Sb₂STe₂ [C2/m]; PBE+D3(BJ); calculated E_gap: 0.00 eV
Os4Cd3Si3 [C2/m], (100) surface, 14.0 Å film; r²SCAN; calculated E_gap: 0.00 eV
CdI2-type platinum dioxide; r²SCAN; calculated E_gap: 1.57 eV [lab value: PtO2 (P-3m1): band gap 1.8 eV (nanostructure, quoted from Jin et al.)]
Ge₅Si [Imm2]; HSE03; calculated E_gap: 0.70 eV
indium oxide [C2/m], (100)-oriented surface, 11.6 Å film; HSE06@PBE; calculated E_gap: 2.08 eV [lab value: bulk In2O3 (cubic bixbyite, Ia-3): band gap 2.9 eV (indirect)]
NiTiGe₂ [Pmn2₁], (010)-oriented surface, 11.8 Å film; LDA; calculated E_gap: 0.00 eV
CaZn2Sb2, (10-11) film, about 14 Å thick; vdW-DF-cx; calculated E_gap: 0.45 eV
AlGa₂N₃ [Imm2], (010)-oriented surface, 18.9 Å film; HSE06@PBE; calculated E_gap: 3.48 eV [lab value: AlGa2N3 (alloy, P63mc): band gap 4.09 eV (film, photoluminescence peak)]
ordered Sn₀.₅Si₀.₅O₂ [Cmmm]; PBEsol; calculated E_gap: 1.73 eV
Si₂GeO₆ [C2]; r²SCAN; calculated E_gap: 5.58 eV
β-mercury sulfide; LAK (remark: doubtful: so small a gap may close between the k-points); calculated E_gap: 0.02 eV [lab value: HgS (F-43m): optical gap 0.54 eV (film, absorption edge from transmission and reflection)]
Al3PAs2 [P3m1], (11-20) surface, 4.0 Å film; PBE+D3; calculated E_gap: 2.10 eV
copper chromium diselenide [R3m]; r²SCAN (remark: doubtful: so small a gap may close between the k-points); calculated E_gap: 0.02 eV
ZnHgCdSe₃ [P3m1], (11-20)-oriented surface, 8.4 Å film; HSE06; calculated E_gap: 2.05 eV
orthorhombic magnesium silicon nitride; HSE06@PBE; calculated E_gap: 5.35 eV [lab value: band gap 5.6 eV (X-ray emission and absorption)]
bismuth phosphate [Cmcm], (100)-oriented surface, 10.5 Å film; HSE06@PBE; calculated E_gap: 4.70 eV [lab value: bulk BiPO4 (P21/c): band gap 3.92 eV (powder, diffuse reflectance)]
PdSe2 [Pa-3], (111) surface, 7.2 Å film; r²SCAN; calculated E_gap: 0.00 eV [lab value: bulk PdSe2 (layered pentagonal, Pbca): band gap 0.5 eV (optical transmission and reflection)]
InScYN₃ [Imm2]; PBE; calculated E_gap: 1.20 eV
BaPb3S2O10 [Cm]; PW91; calculated E_gap: 3.27 eV
LiNa₂N₃C₃O₃ [Cm]; PBE0@PBE; calculated E_gap: 6.68 eV
Be₂Na₂RbCsF₈ [P3]; HSE06@PBE; calculated E_gap: 8.40 eV
VAlC₂ [P6₃mc]; HSE06; calculated E_gap: 1.21 eV
anatase titanium dioxide, (110)-oriented surface, 4.0 Å film; PBE; calculated E_gap: 1.82 eV [lab value: bulk TiO2 (anatase, I41/amd): band gap 3.2 eV (bulk)]
Ca₃BN₃ [P4/mmm], (110)-oriented surface, 5.0 Å film; HSE06@PBE; calculated E_gap: 1.84 eV
ordered Ge₀.₂₅Sn₀.₇₅O₂ [P-4m2]; HSE06@PBE; calculated E_gap: 3.67 eV
PbO [P4/nmm], sheet, 4 layers; HSE06@PBE; calculated E_gap: 2.28 eV [lab value: bulk PbO (litharge (α, tetragonal), P4/nmm): band gap 1.9 eV]
TaN [P-62m], (10-10) surface, 16.6 Å film; PBE; calculated E_gap: 0.00 eV [lab value: bulk TaN (ε, hexagonal, P-62m): band gap 0 eV (a metal, no gap)]
ordered ZrSe₁.₂₅S₀.₇₅ [P1]; HSE06; calculated E_gap: 1.18 eV
wurtzite cadmium selenide [P6₃mc], (10-10)-oriented surface, 7.5 Å film; PBEsol; calculated E_gap: 1.31 eV [lab value: bulk CdSe (α, P63mc): band gap 1.74 eV (298 K)]
PtSnS₂Se₂ [C2/m], ultrathin sheet, 2 layers; HSE06@PBE; calculated E_gap: 1.16 eV
indium phosphide, (110)-oriented surface, 4.2 Å film; HSE06@PBE; calculated E_gap: 2.37 eV [lab value: bulk InP (F-43m): band gap 1.34 eV (298 K)]
nickel, (001)-oriented surface, 10.6 Å film; PBEsol; calculated E_gap: 0.00 eV [lab value: bulk Ni (Fm-3m): band gap 0 eV (a metal, no gap)]